- Pt3Ag [Cmmm], -1% uniaxial strain along [001]: PBEsol mean atomic volume 15.2 Å3/atom; vs experiment: unstrained Pt3Ag (Pm-3m): volume = 14.83 Å³/atom (diffraction)
- I2KLiO8 [R-3m]: PBE mean atomic volume 17.3 Å3/atom